Relaxed structures from a DFT study of Ir on Zn's site in ZnTe (F-43m)

They can include metastable forms and reference structures, such as a clean host or a free molecule. Learned potentials proposed many of the starting structures, and made any amorphous part.

A periodic cell (IrTe64Zn63, charge -2, atomic moments summing to 0.8 μB), relaxed in r2SCAN+rVV10:
128
Lattice="-12.1628 0 12.1628 0 12.1628 12.1628 -12.1628 12.1628 0" pbc="T T T"
Ir -0.079 0.151 0.079
Te -10.646 10.63 4.535
Te -13.675 13.67 4.527
Te -4.561 4.555 4.56
Te -7.603 7.596 4.561
Zn -6.085 6.079 6.081
Zn -9.136 9.133 6.067
Zn -12.158 12.157 6.051
Zn -15.189 15.184 6.055
Te -7.604 4.556 7.603
Te -10.638 7.595 7.6
Te -4.563 7.595 7.601
Te -13.682 10.642 7.595
Te -7.598 10.634 7.597
Te -16.726 13.685 7.596
Te -10.645 13.676 7.596
Te -13.688 16.717 7.593
Zn -9.139 6.063 9.137
Zn -12.166 9.117 9.114
Zn -6.068 9.133 9.133
Zn -15.21 12.16 9.116
Zn -9.115 12.165 9.114
Zn -18.265 15.186 9.133
Zn -12.161 15.208 9.114
Zn -15.198 18.247 9.126
Te -10.645 4.533 10.645
Te -13.681 7.596 10.644
Te -7.601 7.596 10.637
Te -16.731 10.643 10.644
Te -10.641 10.639 10.639
Te -4.534 10.63 10.643
Te -19.789 13.677 10.646
Te -13.687 13.684 10.64
Te -7.596 13.676 10.644
Te -16.73 16.719 10.636
Te -10.645 16.724 10.644
Te -13.686 19.769 10.636
Zn -12.161 6.056 12.16
Zn -15.211 9.118 12.159
Zn -9.116 9.118 12.164
Zn -18.275 12.159 12.168
Zn -12.164 12.165 12.162
Zn -6.051 12.155 12.155
Zn -21.293 15.199 12.221
Zn -15.212 15.21 12.166
Zn -9.116 15.208 12.159
Zn -18.237 18.254 12.171
Zn -12.165 18.268 12.162
Zn -15.167 21.3 12.213
Te -13.604 22.793 13.606
Te -13.676 4.527 13.676
Te -16.724 7.593 13.687
Te -10.645 7.596 13.681
Te -19.789 10.629 13.681
Te -13.687 10.64 13.685
Te -7.596 10.642 13.681
Te -22.768 13.659 13.661
Te -16.73 13.678 13.681
Te -10.641 13.684 13.685
Te -4.527 13.669 13.674
Te -19.744 16.745 13.691
Te -13.683 16.725 13.682
Te -7.593 16.716 13.687
Te -16.727 19.761 13.686
Te -10.636 19.767 13.685
Zn -15.126 24.251 15.125
Zn -15.188 6.058 15.186
Zn -18.259 9.13 15.191
Zn -12.161 9.119 15.209
Zn -21.301 12.205 15.187
Zn -15.212 12.166 15.211
Zn -9.118 12.161 15.208
Zn -24.259 15.158 15.154
Zn -18.248 15.208 15.208
Zn -12.167 15.21 15.211
Zn -6.056 15.183 15.186
Zn -21.282 18.243 15.208
Zn -9.127 18.246 15.196
Zn -15.209 18.251 15.207
Zn -18.236 21.285 15.209
Zn -12.214 21.298 15.166
Te -13.688 7.593 16.723
Te -16.729 10.635 16.727
Te -10.645 10.643 16.73
Te -19.758 13.684 16.729
Te -13.681 13.677 16.73
Te -7.597 13.685 16.724
Te -22.809 16.721 16.722
Te -16.723 16.721 16.722
Te -10.637 16.719 16.73
Te -19.766 19.77 16.727
Te -13.687 19.76 16.726
Te -16.713 22.817 16.712
Zn -18.247 12.182 18.243
Zn -21.282 15.207 18.237
Zn -15.208 15.208 18.248
Zn -24.311 18.249 18.248
Zn -18.244 18.245 18.243
Zn -12.175 18.253 18.235
Zn -15.211 21.285 18.233
Zn -18.247 24.313 18.244
Zn -15.195 9.129 18.254
Zn -12.17 12.158 18.274
Zn -9.135 15.186 18.264
Zn -21.281 21.287 18.255
Te -13.691 16.744 19.745
Te -13.685 10.628 19.786
Te -16.732 13.684 19.755
Te -10.646 13.676 19.789
Te -19.767 16.723 19.767
Te -22.811 19.774 19.775
Te -16.728 19.77 19.766
Te -19.785 22.821 19.783
Zn -15.188 12.209 21.297
Zn -18.238 15.207 21.282
Zn -12.221 15.198 21.291
Zn -15.209 18.242 21.281
Zn -21.283 18.254 21.282
Zn -18.258 21.287 21.278
Zn -24.266 21.338 21.351
Zn -21.372 24.264 21.37
Te -13.658 13.657 22.767
Te -16.721 16.72 22.808
Te -19.776 19.775 22.81
Te -22.945 22.911 22.94
Zn -15.154 15.156 24.256
Zn -18.249 18.248 24.309
Zn -21.356 21.339 24.262

A periodic cell (IrTe64Zn63, atomic moments summing to 2.2 μB), relaxed in r2SCAN+rVV10:
128
Lattice="-12.1628 0 12.1628 0 12.1628 12.1628 -12.1628 12.1628 0" pbc="T T T"
Zn -3.035 3.037 0
Zn -6.08 6.082 0
Zn -9.121 9.123 0.002
Zn -3.041 0.004 3.04
Zn -6.081 3.043 3.041
Zn 0 3.037 3.034
Zn -9.122 6.083 3.041
Zn -3.041 6.082 3.041
Zn -12.162 9.123 3.042
Zn -6.083 9.124 3.041
Te -4.561 4.56 4.562
Te -7.601 7.6 4.562
Te -10.643 10.642 4.561
Te -13.682 13.682 4.561
Zn -6.082 0.004 6.081
Zn -9.122 3.043 6.082
Zn -3.041 3.043 6.08
Zn -12.163 6.082 6.084
Zn -6.082 6.085 6.081
Zn -0.001 6.081 6.079
Zn -15.203 9.123 6.085
Zn -9.122 9.124 6.08
Zn -3.041 9.124 6.082
Zn -12.163 12.165 6.082
Zn -9.122 15.204 6.083
Te -7.601 4.56 7.601
Te -10.643 7.601 7.603
Te -4.561 7.6 7.602
Te -13.683 10.641 7.603
Te -7.602 10.642 7.602
Te -16.723 13.681 7.603
Te -10.642 13.682 7.603
Te -13.682 16.722 7.602
Zn -9.123 0.004 9.122
Zn -12.164 3.037 9.128
Zn -6.083 3.043 9.121
Zn -15.203 6.084 9.122
Zn -9.122 6.082 9.121
Zn -3.041 6.083 9.121
Zn -18.241 9.123 9.122
Zn -12.164 9.124 9.123
Zn -6.081 9.124 9.121
Zn -0.002 9.123 9.12
Zn -15.203 12.163 9.122
Zn -9.123 12.165 9.122
Zn -12.162 15.205 9.122
Zn -6.083 15.204 9.122
Zn -9.122 18.242 9.122
Te -10.643 4.559 10.643
Te -13.683 7.601 10.643
Te -7.603 7.601 10.643
Te -16.723 10.641 10.643
Te -10.643 10.641 10.643
Te -4.561 10.642 10.643
Te -19.764 13.681 10.643
Te -13.683 13.681 10.643
Te -7.602 13.682 10.643
Te -16.724 16.722 10.643
Te -10.642 16.722 10.643
Te -13.683 19.763 10.643
Zn -9.129 3.037 12.163
Zn -12.163 6.084 12.163
Zn -6.084 6.081 12.162
Zn -15.203 9.124 12.161
Zn -9.123 9.124 12.164
Zn -3.043 9.123 12.16
Zn -18.244 12.165 12.163
Zn -12.163 12.165 12.163
Zn -6.082 12.165 12.163
Zn -15.203 15.204 12.164
Zn -9.123 15.205 12.162
Zn -12.163 18.247 12.163
Ir -12.163 24.304 12.163
Te -13.682 4.56 13.683
Te -16.723 7.601 13.683
Te -10.642 7.601 13.684
Te -19.764 10.642 13.683
Te -13.683 10.641 13.683
Te -7.602 10.641 13.684
Te -22.824 13.662 13.664
Te -16.723 13.682 13.684
Te -10.642 13.682 13.684
Te -4.561 13.682 13.683
Te -19.766 16.72 13.685
Te -13.683 16.722 13.683
Te -7.602 16.722 13.683
Te -16.725 19.761 13.686
Te -10.642 19.763 13.684
Te -13.677 22.81 13.676
Zn -9.123 6.085 15.203
Zn -12.162 9.124 15.203
Zn -6.086 9.123 15.203
Zn -21.29 12.166 15.199
Zn -15.203 12.165 15.203
Zn -9.123 12.163 15.203
Zn -18.243 15.204 15.204
Zn -12.164 15.205 15.203
Zn -15.204 18.242 15.204
Te -13.682 7.601 16.723
Te -16.723 10.642 16.724
Te -10.642 10.641 16.724
Te -19.766 13.684 16.723
Te -13.683 13.682 16.724
Te -7.602 13.681 16.724
Te -22.803 16.72 16.722
Te -16.725 16.723 16.725
Te -10.643 16.722 16.724
Te -19.764 19.762 16.724
Te -13.686 19.762 16.725
Te -16.724 22.801 16.725
Zn -9.123 9.123 18.24
Zn -18.245 12.166 18.244
Zn -12.163 12.165 18.244
Zn -15.204 15.204 18.242
Zn -18.244 18.246 18.244
Te -13.683 10.642 19.765
Te -16.723 13.684 19.766
Te -10.643 13.682 19.765
Te -19.763 16.723 19.764
Te -13.685 16.72 19.767
Te -22.802 19.761 19.763
Te -16.724 19.762 19.765
Te -19.764 22.801 19.764
Zn -15.2 12.166 21.289
Te -13.665 13.661 22.824
Te -16.722 16.72 22.804
Te -19.763 19.762 22.803
Te -22.813 22.809 22.812

A periodic cell (IrTe64Zn63, charge +2, atomic moments summing to 0.7 μB), relaxed in r2SCAN+rVV10:
128
Lattice="-12.1628 0 12.1628 0 12.1628 12.1628 -12.1628 12.1628 0" pbc="T T T"
Zn -3.061 3.041 0.029
Zn -6.081 6.084 0.012
Zn -9.106 9.129 0.045
Zn -9.116 6.085 3.047
Zn -3.043 6.071 3.042
Zn -3.069 0.072 3.072
Zn -0.028 3.042 3.061
Zn -6.096 3.062 3.05
Zn -12.12 9.127 3.06
Zn -6.06 9.096 3.058
Zn -9.055 12.108 3.111
Te -4.56 4.556 4.561
Te -7.598 7.592 4.564
Te -10.632 10.635 4.591
Te -13.673 13.678 4.586
Zn -6.081 0.028 6.082
Zn -9.113 3.062 6.066
Zn -3.051 3.064 6.098
Zn -12.152 6.084 6.082
Zn -6.082 6.075 6.082
Zn -0.011 6.086 6.084
Zn -15.195 9.129 6.096
Zn -9.105 9.095 6.104
Zn -3.057 9.095 6.059
Zn -6.08 12.144 6.083
Zn -12.153 12.158 6.116
Zn -9.122 15.202 6.098
Te -7.603 4.556 7.604
Te -10.645 7.591 7.613
Te -4.563 7.593 7.6
Te -13.682 10.638 7.611
Te -7.605 10.637 7.607
Te -16.72 13.682 7.607
Te -10.639 13.688 7.609
Te -13.679 16.726 7.609
Zn -9.092 0.072 9.092
Zn -12.135 3.043 9.1
Zn -6.067 3.063 9.113
Zn -15.2 6.092 9.126
Zn -9.122 6.071 9.12
Zn -3.047 6.086 9.116
Zn -18.23 9.13 9.132
Zn -12.158 9.123 9.131
Zn -6.104 9.095 9.107
Zn -0.04 9.13 9.107
Zn -3.106 12.106 9.055
Zn -15.197 12.167 9.13
Zn -9.125 12.162 9.127
Zn -12.164 15.205 9.13
Zn -6.094 15.201 9.123
Zn -9.125 18.243 9.131
Te -13.684 7.599 10.642
Te -7.614 7.589 10.648
Te -16.715 10.638 10.645
Te -10.642 10.642 10.644
Te -4.587 10.635 10.635
Te -13.682 13.685 10.644
Te -7.607 13.688 10.64
Te -16.717 16.726 10.647
Te -10.639 16.726 10.642
Te -13.676 19.767 10.649
Te -10.657 4.539 10.657
Te -19.742 13.678 10.653
Zn -9.106 3.04 12.135
Zn -3.053 9.132 12.121
Ir -12.163 0.032 12.163
Zn -12.163 6.101 12.163
Zn -6.08 6.085 12.151
Zn -15.195 9.124 12.167
Zn -9.13 9.124 12.16
Zn -18.211 12.159 12.173
Zn -12.162 12.166 12.164
Zn -6.114 12.158 12.154
Zn -15.196 15.205 12.162
Zn -9.127 15.205 12.165
Zn -12.162 18.23 12.164
Te -13.635 22.87 13.647
Te -13.669 4.539 13.67
Te -16.713 7.591 13.681
Te -10.641 7.599 13.685
Te -19.737 10.636 13.694
Te -13.682 10.642 13.684
Te -7.608 10.638 13.683
Te -22.798 13.573 13.694
Te -16.717 13.688 13.687
Te -10.642 13.685 13.684
Te -4.582 13.677 13.675
Te -19.774 16.709 13.693
Te -13.684 16.726 13.687
Te -7.606 16.726 13.682
Te -16.709 19.78 13.687
Te -10.647 19.766 13.679
Zn -9.126 6.094 15.2
Zn -12.166 9.124 15.196
Zn -6.094 9.13 15.196
Zn -15.199 12.162 15.2
Zn -9.129 12.166 15.197
Zn -18.228 15.203 15.204
Zn -12.16 15.205 15.198
Zn -15.196 18.243 15.201
Te -13.678 7.59 16.713
Te -16.719 10.637 16.721
Te -10.642 10.637 16.717
Te -19.75 13.696 16.738
Te -13.685 13.688 16.719
Te -7.605 13.681 16.72
Te -22.795 16.71 16.717
Te -16.722 16.731 16.725
Te -10.644 16.726 16.72
Te -19.764 19.766 16.724
Te -13.684 19.779 16.714
Te -16.714 22.8 16.716
Zn -9.129 9.13 18.231
Zn -12.172 12.158 18.211
Zn -15.203 15.202 18.231
Zn -18.242 18.253 18.246
Te -13.69 10.634 19.738
Te -10.651 13.677 19.743
Te -16.735 13.692 19.754
Te -19.763 16.731 19.766
Te -13.692 16.711 19.773
Te -22.8 19.78 19.78
Te -16.722 19.767 19.767
Te -19.772 22.8 19.775
Te -13.689 13.583 22.797
Te -16.715 16.71 22.797
Te -19.775 19.78 22.805
Te -22.843 22.87 22.852

A periodic cell (IrTe27Zn26, charge +3), relaxed in HSE06:
54
Lattice="9.1221 0 -9.1221 0 9.1221 -9.1221 9.1221 9.1221 0" pbc="T T T"
Te 10.517 10.547 -16.852
Te 13.665 13.653 -16.718
Te 16.719 16.759 -16.736
Te 10.628 7.608 -13.671
Te 7.599 10.622 -13.655
Te 13.671 10.658 -13.694
Te 10.645 13.653 -13.701
Te 16.696 13.656 -13.686
Te 13.671 16.669 -13.693
Zn 12.133 12.136 -12.156
Zn 6.1 6.084 -12.143
Zn 9.118 9.115 -12.129
Te 13.677 13.656 -10.669
Te 10.631 4.586 -10.648
Te 7.594 7.592 -10.648
Te 13.66 7.609 -10.644
Te 4.585 10.622 -10.644
Te 10.631 10.633 -10.645
Te 7.609 13.669 -10.634
Te 10.631 16.759 -10.642
Te 16.819 10.564 -10.541
Zn 9.115 6.115 -9.129
Zn 6.112 9.115 -9.126
Zn 12.118 9.114 -9.133
Zn 9.113 12.129 -9.131
Ir 9.105 18.117 -9.137
Zn 6.025 3.092 -9.02
Zn 3.094 6.033 -9.043
Te 7.595 4.587 -7.613
Te 4.57 7.608 -7.616
Te 10.633 7.592 -7.612
Te 7.597 10.633 -7.615
Te 13.642 10.622 -7.617
Te 10.616 13.666 -7.626
Zn 3.034 3.068 -6.088
Zn 6.053 6.086 -6.064
Zn 12.126 6.077 -6.117
Zn 3.066 9.055 -6.054
Zn 9.11 9.114 -6.129
Zn 6.09 12.135 -6.109
Zn 5.995 0.107 -6.008
Zn 9.003 3.081 -6.047
Zn 0.078 6.033 -6.024
Te 4.552 4.548 -4.57
Te 7.599 7.61 -4.585
Te 10.625 10.622 -4.604
Zn 3.111 0.107 -3.126
Zn 0.101 3.091 -3.096
Zn 9.034 6.033 -3.11
Zn 3.06 6.086 -3.067
Zn 6.038 9.063 -3.085
Zn 6.072 3.071 -3.047
Zn 3.074 3.081 -0.117
Zn 6.014 6.033 -0.087

A periodic cell (IrTe27Zn26, charge +2, net moment 1 μB), relaxed in HSE06:
54
Lattice="9.1221 0 -9.1221 0 9.1221 -9.1221 9.1221 9.1221 0" pbc="T T T"
Te 16.767 16.803 -16.774
Te 10.648 10.523 -16.714
Te 13.69 13.69 -16.713
Te 13.685 10.683 -13.681
Te 10.656 13.691 -13.674
Te 16.715 13.688 -13.688
Te 13.684 16.717 -13.682
Te 10.65 7.599 -13.649
Te 7.617 10.637 -13.649
Zn 6.097 6.098 -12.146
Zn 9.13 9.119 -12.127
Zn 12.146 12.164 -12.142
Te 13.647 7.594 -10.651
Te 16.717 10.509 -10.651
Te 10.626 4.532 -10.625
Te 7.609 7.592 -10.634
Te 4.593 10.637 -10.626
Te 10.637 10.646 -10.636
Te 7.614 13.693 -10.631
Te 13.679 13.687 -10.647
Te 10.591 16.802 -10.599
Ir 9.123 0.033 -9.121
Zn 6.054 3.049 -9.075
Zn 3.065 6.094 -9.061
Zn 9.122 6.088 -9.121
Zn 6.115 9.118 -9.113
Zn 12.13 9.115 -9.13
Zn 9.121 12.16 -9.122
Te 7.619 4.532 -7.616
Te 4.594 7.599 -7.593
Te 10.634 7.59 -7.609
Te 7.607 10.646 -7.607
Te 13.649 10.633 -7.617
Te 10.628 13.691 -7.614
Zn 3.034 3.07 -6.088
Zn 6.083 6.042 -6.084
Zn 0.057 6.093 -6.053
Zn 12.15 6.098 -6.094
Zn 9.113 9.116 -6.114
Zn 6.1 12.164 -6.098
Zn 6.044 0.107 -6.038
Zn 9.087 3.057 -6.044
Zn 3.115 9.059 -6.005
Te 4.559 4.541 -4.562
Te 7.593 7.593 -4.596
Te 10.627 10.633 -4.595
Zn 3.082 0.107 -3.079
Zn 0.045 3.052 -3.071
Zn 9.07 6.09 -3.068
Zn 6.006 9.051 -3.116
Zn 6.088 3.071 -3.032
Zn 3.038 6.043 -3.038
Zn 6.057 6.091 -0.054
Zn 3.074 3.054 -0.036

A periodic cell (IrTe27Zn26, charge +1), relaxed in HSE06:
54
Lattice="9.1221 0 -9.1221 0 9.1221 -9.1221 9.1221 9.1221 0" pbc="T T T"
Te 16.847 16.888 -16.848
Te 13.709 13.721 -16.727
Te 10.767 10.47 -16.59
Zn 9.159 6.151 -15.226
Zn 9.153 12.138 -15.173
Te 7.622 10.637 -13.655
Te 13.685 10.708 -13.68
Te 10.643 13.722 -13.655
Te 16.729 13.719 -13.704
Te 13.683 16.751 -13.682
Te 10.661 7.571 -13.627
Zn 6.082 6.101 -12.159
Zn 6.09 12.178 -12.151
Zn 9.132 9.114 -12.133
Zn 12.144 12.19 -12.137
Te 16.601 10.445 -10.774
Te 13.626 7.564 -10.662
Te 10.608 4.465 -10.61
Te 7.612 7.582 -10.631
Te 4.587 10.636 -10.62
Te 10.637 10.649 -10.636
Te 7.608 13.7 -10.638
Te 13.663 13.717 -10.632
Te 10.517 16.887 -10.52
Zn 15.232 6.151 -9.156
Ir 9.124 0.283 -9.121
Zn 3.014 6.15 -9.081
Zn 9.122 6.055 -9.121
Zn 6.108 9.114 -9.111
Zn 12.136 9.111 -9.132
Zn 3.063 12.133 -9.09
Zn 15.19 12.122 -9.148
Zn 9.121 12.176 -9.122
Te 7.634 4.465 -7.634
Te 4.614 7.57 -7.582
Te 10.631 7.58 -7.613
Te 7.606 10.649 -7.607
Te 13.655 10.632 -7.623
Te 10.634 13.697 -7.607
Zn 6.088 0.08 -6.083
Zn 6.109 5.984 -6.113
Zn 12.164 6.102 -6.08
Zn 9.111 9.111 -6.109
Zn 6.105 12.189 -6.101
Zn 12.153 12.175 -6.091
Zn 3.179 9.016 -5.941
Te 4.559 4.527 -4.562
Te 7.581 7.564 -4.619
Te 10.621 10.633 -4.59
Zn 5.94 9.004 -3.182
Zn 9.096 12.128 -3.061
Zn 3.037 0.08 -3.035
Zn 3.009 5.985 -3.011
Zn 9.091 6.15 -3.016

A periodic cell (IrTe27Zn26, net moment 3 μB), relaxed in HSE06:
54
Lattice="9.1221 0 -9.1221 0 9.1221 -9.1221 9.1221 9.1221 0" pbc="T T T"
Te 10.619 10.618 -16.747
Te 13.677 13.675 -16.723
Te 16.724 16.721 -16.725
Zn 9.126 6.085 -15.196
Zn 12.158 9.135 -15.208
Zn 15.203 12.168 -15.201
Te 10.643 7.603 -13.684
Te 7.603 10.642 -13.682
Te 13.682 10.643 -13.683
Te 10.643 13.675 -13.688
Te 16.723 13.676 -13.678
Te 13.683 16.72 -13.682
Zn 9.125 3.041 -12.153
Zn 6.085 6.087 -12.158
Zn 12.165 6.091 -12.162
Zn 9.124 9.129 -12.161
Zn 15.207 9.134 -12.158
Zn 12.164 12.168 -12.163
Te 10.643 4.561 -10.642
Te 7.603 7.601 -10.641
Te 13.684 7.603 -10.642
Te 4.562 10.642 -10.641
Te 10.642 10.642 -10.642
Te 16.743 10.621 -10.622
Te 7.603 13.684 -10.641
Te 13.688 13.676 -10.642
Te 10.641 16.721 -10.64
Zn 6.09 3.041 -9.116
Zn 12.154 3.039 -9.122
Zn 3.047 6.085 -9.116
Zn 9.123 6.087 -9.12
Zn 15.198 6.084 -9.123
Zn 6.083 9.129 -9.12
Zn 12.163 9.128 -9.121
Zn 9.123 12.17 -9.12
Ir 9.119 18.208 -9.124
Te 7.602 4.561 -7.6
Te 4.56 7.603 -7.6
Te 10.642 7.601 -7.601
Te 7.602 10.642 -7.601
Te 13.682 10.642 -7.602
Te 10.641 13.684 -7.602
Zn 6.081 0.015 -6.078
Zn 9.123 3.039 -6.089
Zn 3.041 3.05 -6.08
Zn 6.082 6.091 -6.078
Zn 12.161 6.086 -6.082
Zn 9.123 9.129 -6.08
Te 4.561 4.561 -4.56
Te 7.602 7.603 -4.559
Te 10.641 10.642 -4.561
Zn 3.043 0.015 -3.04
Zn 6.084 3.05 -3.038
Zn 9.121 6.084 -3.045

A periodic cell (IrTe27Zn26, charge -1, net moment 2 μB), relaxed in HSE06 with forces of up to 0.19 eV/Å left:
54
Lattice="9.1221 0 -9.1221 0 9.1221 -9.1221 9.1221 9.1221 0" pbc="T T T"
Zn 12.161 12.126 -18.185
Zn 15.258 15.271 -18.2
Te 16.82 16.841 -16.824
Te 13.699 13.705 -16.734
Te 10.732 10.58 -16.629
Zn 18.199 15.271 -15.258
Zn 9.178 12.127 -15.201
Zn 15.204 12.187 -15.201
Zn 12.174 15.206 -15.192
Zn 15.245 18.213 -15.243
Te 10.64 7.567 -13.672
Te 7.601 10.632 -13.688
Te 13.684 10.657 -13.681
Te 10.633 13.705 -13.667
Te 16.737 13.703 -13.696
Te 13.684 16.743 -13.682
Zn 9.127 9.121 -12.167
Zn 18.185 12.117 -12.155
Zn 12.165 12.188 -12.161
Zn 15.195 15.205 -12.17
Zn 12.135 6.039 -12.136
Zn 6.092 12.161 -12.149
Zn 9.166 15.271 -12.109
Zn 12.123 18.212 -12.121
Te 16.646 10.555 -10.722
Te 10.625 4.488 -10.629
Te 7.605 7.586 -10.638
Te 13.67 7.567 -10.644
Te 4.553 10.631 -10.641
Te 10.642 10.643 -10.642
Te 7.601 13.704 -10.643
Te 13.67 13.703 -10.627
Te 10.541 16.842 -10.547
Zn 15.214 12.117 -9.182
Zn 12.105 15.27 -9.165
Ir 9.132 0.262 -9.112
Zn 9.123 6.05 -9.121
Zn 6.075 9.121 -9.117
Zn 12.17 9.12 -9.125
Zn 9.122 12.19 -9.121
Te 7.615 4.489 -7.618
Te 4.57 7.567 -7.603
Te 10.637 7.585 -7.605
Te 7.601 10.643 -7.603
Te 13.69 10.631 -7.604
Te 10.641 13.703 -7.601
Zn 6.106 6.039 -6.109
Zn 9.118 9.121 -6.074
Zn 12.153 12.161 -6.092
Zn 3.094 9.082 -6.027
Te 4.559 4.542 -4.561
Te 7.6 7.567 -4.575
Te 10.641 10.631 -4.555
Zn 6.031 9.082 -3.091

A periodic cell (IrTe27Zn26, charge -2, net moment 1 μB), relaxed in HSE06 with forces of up to 0.18 eV/Å left:
54
Lattice="9.1221 0 -9.1221 0 9.1221 -9.1221 9.1221 9.1221 0" pbc="T T T"
Zn 12.129 12.137 -18.167
Zn 15.257 15.235 -18.175
Te 16.84 16.769 -16.833
Te 10.644 10.604 -16.714
Te 13.684 13.691 -16.72
Zn 15.282 18.167 -15.275
Zn 12.141 9.162 -15.213
Zn 9.19 12.137 -15.23
Zn 15.182 12.176 -15.18
Zn 12.176 15.203 -15.181
Zn 18.182 15.234 -15.248
Te 10.638 7.577 -13.697
Te 7.601 10.63 -13.708
Te 13.678 10.627 -13.678
Te 10.637 13.691 -13.673
Te 16.717 13.695 -13.683
Te 13.679 16.755 -13.678
Zn 9.125 9.12 -12.182
Zn 6.082 12.135 -12.153
Zn 12.179 12.177 -12.175
Zn 15.184 15.209 -12.169
Zn 12.146 6.084 -12.138
Zn 15.218 9.158 -12.143
Zn 18.172 12.141 -12.132
Zn 9.183 15.237 -12.1
Zn 12.079 18.169 -12.079
Te 16.717 10.605 -10.653
Te 10.635 4.523 -10.635
Te 7.597 7.598 -10.634
Te 13.703 7.579 -10.634
Te 4.526 10.629 -10.636
Te 10.647 10.633 -10.644
Te 7.592 13.673 -10.645
Te 13.671 13.697 -10.634
Te 10.513 16.785 -10.518
Zn 15.233 12.138 -9.192
Zn 12.097 15.242 -9.176
Ir 9.107 0.16 -9.109
Zn 9.12 6.058 -9.116
Zn 6.05 9.121 -9.108
Zn 12.188 9.119 -9.12
Zn 9.121 12.176 -9.115
Te 7.6 4.525 -7.602
Te 4.535 7.577 -7.599
Te 10.637 7.595 -7.596
Te 7.593 10.633 -7.59
Te 13.714 10.629 -7.601
Te 10.649 13.672 -7.585
Zn 6.093 6.083 -6.091
Zn 12.165 12.135 -6.077
Zn 9.115 9.12 -6.046
Te 4.558 4.546 -4.553
Te 7.602 7.575 -4.537
Te 10.638 10.633 -4.528

A periodic cell (IrTe27Zn26, charge -3), relaxed in HSE06:
54
Lattice="9.1221 0 -9.1221 0 9.1221 -9.1221 9.1221 9.1221 0" pbc="T T T"
Ir 18.218 18.221 -18.218
Zn 12.094 12.09 -18.133
Zn 15.245 15.249 -18.147
Te 10.551 10.546 -16.784
Te 16.76 16.776 -16.76
Te 13.666 13.664 -16.73
Zn 12.105 9.218 -15.25
Zn 9.208 12.099 -15.246
Zn 15.176 12.182 -15.173
Zn 12.167 15.173 -15.195
Zn 18.152 15.25 -15.245
Zn 15.228 18.161 -15.224
Te 10.634 7.589 -13.704
Te 7.581 10.637 -13.693
Te 13.68 10.619 -13.681
Te 10.63 13.669 -13.687
Te 16.728 13.668 -13.667
Te 13.671 16.692 -13.669
Zn 9.122 9.124 -12.188
Zn 12.187 12.179 -12.187
Zn 15.201 15.18 -12.163
Zn 12.134 6.099 -12.132
Zn 15.249 9.214 -12.104
Zn 18.138 12.091 -12.097
Zn 6.089 12.164 -12.133
Zn 9.217 15.252 -12.108
Zn 12.109 18.151 -12.109
Te 10.637 4.512 -10.639
Te 7.603 7.593 -10.631
Te 13.703 7.588 -10.633
Te 16.783 10.549 -10.557
Te 4.529 10.635 -10.643
Te 10.643 10.642 -10.641
Te 7.598 13.713 -10.635
Te 13.687 13.674 -10.633
Te 10.561 16.791 -10.567
Zn 15.247 12.103 -9.207
Zn 12.108 15.255 -9.217
Zn 9.118 6.034 -9.114
Zn 6.045 9.125 -9.112
Zn 12.191 9.122 -9.117
Zn 9.12 12.2 -9.115
Te 7.588 4.519 -7.59
Te 4.526 7.591 -7.601
Te 10.634 7.59 -7.599
Te 7.596 10.64 -7.593
Te 13.695 10.638 -7.582
Te 10.639 13.713 -7.597
Zn 6.096 6.108 -6.093
Zn 12.142 12.166 -6.085
Zn 9.117 9.123 -6.041
Te 4.556 4.566 -4.553
Te 7.6 7.592 -4.525
Te 10.645 10.637 -4.532

A periodic cell (IrTe27Zn26, charge +1, net moment 2 μB), relaxed in HSE06:
54
Lattice="9.1221 0 -9.1221 0 9.1221 -9.1221 9.1221 9.1221 0" pbc="T T T"
Te 16.798 16.691 -16.787
Te 10.607 10.621 -16.749
Te 13.684 13.689 -16.713
Zn 12.163 9.13 -15.198
Te 10.649 7.605 -13.68
Te 7.618 10.632 -13.684
Te 13.681 10.653 -13.684
Te 10.656 13.689 -13.681
Te 16.709 13.69 -13.686
Te 13.682 16.743 -13.683
Zn 6.086 6.106 -12.155
Zn 9.131 9.122 -12.152
Zn 15.2 9.128 -12.169
Zn 12.16 12.16 -12.158
Te 13.679 13.691 -10.652
Te 10.643 4.58 -10.641
Te 7.603 7.607 -10.64
Te 13.688 7.606 -10.647
Te 4.555 10.631 -10.624
Te 10.646 10.637 -10.644
Te 16.751 10.628 -10.625
Te 7.595 13.643 -10.648
Te 10.569 16.693 -10.576
Zn 6.075 3.079 -9.094
Zn 12.168 3.074 -9.144
Zn 3.055 6.06 -9.067
Zn 9.123 6.103 -9.12
Zn 6.089 9.122 -9.112
Zn 12.157 9.121 -9.128
Zn 9.123 12.147 -9.12
Te 7.603 4.579 -7.601
Te 4.558 7.607 -7.595
Te 10.642 7.607 -7.603
Te 7.599 10.637 -7.599
Te 13.69 10.629 -7.618
Te 10.65 13.641 -7.593
Zn 6.109 0.039 -6.102
Zn 3.059 3.025 -6.066
Zn 9.098 3.078 -6.069
Zn 0.055 6.054 -6.057
Zn 6.071 6.091 -6.07
Zn 12.159 6.104 -6.086
Zn 9.116 9.121 -6.088
Zn 6.084 12.16 -6.084
Te 4.562 4.549 -4.56
Te 7.596 7.604 -4.561
Te 10.626 10.632 -4.558
Zn 6.067 3.026 -3.051
Zn 0.03 3.084 -3.053
Zn 9.072 6.054 -3.061
Zn 3.016 0.039 -3.015
Zn 3.055 6.091 -3.047
Zn 6.068 6.058 -0.048
Ir 9.114 9.116 -0.005
